- SrAl2Te4 [P4/nbm], -2% biaxial strain in the (110) plane: MN15 calculated band gap 3.4 eV
- orthorhombic La3Cu2 intermetallic [Fmmm]: r²SCAN calculated band gap 0.0 eV
- MgV2F6 [C2/m]: HISS (remark: not the ground state) calculated band gap 4.8 eV
- tetragonal Nb2Ag intermetallic [I4/mmm]: AM05 calculated band gap 0.0 eV
- orthorhombic Li3Y6Al2In intermetallic [Immm]: vdW-DF2 calculated band gap 0.0 eV
- Ba2Au2CoO2Se2 [I4/mmm]: GGA-PBEsol calculated band gap 0.0 eV
- W2Ru3Al [P4/mmm], on the lattice of Ti2Ru3Al: HSE12s+SOC calculated band gap 0.0 eV
- tetragonal In2S2Te [I41md]: PBE0 calculated band gap 3.1 eV
- tetragonal Au2CdSiTe4 [I-4], fixed Au2ZnSiTe4 cell: r²SCAN calculated band gap 0.3 eV
- perovskite KZnF3 [Pm-3m], -1.5% biaxial strain in the (001) plane: HSE06 calculated band gap 6.2 eV
- trigonal strontium nitride Sr3N2 [P-3m1]: r2SCAN+D3(BJ) calculated band gap 0.0 eV
- MgLaRhGe2 [I-4m2]: HSE03 calculated band gap 0.0 eV
- zinc-blende BeSe [F-43m], -0.8% biaxial strain in the (110) plane: DD-RSH-CAM calculated band gap 3.8 eV; vs expt.: unstrained BeSe (F-43m): band gap 4.2 eV
- Hf2In2N [R-3m], at 4 GPa: HSE06 calculated band gap 0.0 eV
- monoclinic hafnium tin platinum selenide Hf2SnPtSe8 [P2/m], uniaxial ε_[100] = +2.4%, ε_⊥ = 0: r2SCAN+rVV10 calculated band gap 0.0 eV
- AlBP2 [R3m], at 6 GPa: HSE06 calculated band gap 1.1 eV
- rhombohedral AsGa4NP2 [R3m]: HSE06 calculated band gap 0.0 eV
- spinel ZnGa2O4 [Fd-3m], -1.5% uniaxial strain along [111]: HSE06 calculated band gap 4.4 eV
- hexagonal niobium nickel germanide NbNiGe [P-62m]: HSE06 calculated band gap 0.0 eV
- cubic W3Ru intermetallic [Fm-3m]: WC calculated band gap 0.0 eV
- monoclinic Bi3Br2ISr6 [C2/m], (001) biaxial strain, ε = +1.5%: vdW-DF-cx calculated band gap 0.8 eV
- hexagonal ClHOSr [P63mc]: DD-r2SCANH calculated band gap 8.7 eV
- trigonal Pd2In3 intermetallic [P-3m1], (0001) biaxial strain, ε = -0.8%: SCAN calculated band gap 0.0 eV
- tetragonal barium magnesium bismuth fluoride BaMgBiF [P4/nmm]: WC calculated band gap 1.0 eV; vs expt.: band gap 0.9 eV (LaOAgS-type (1111) tetragonal, powder, diffuse reflectance)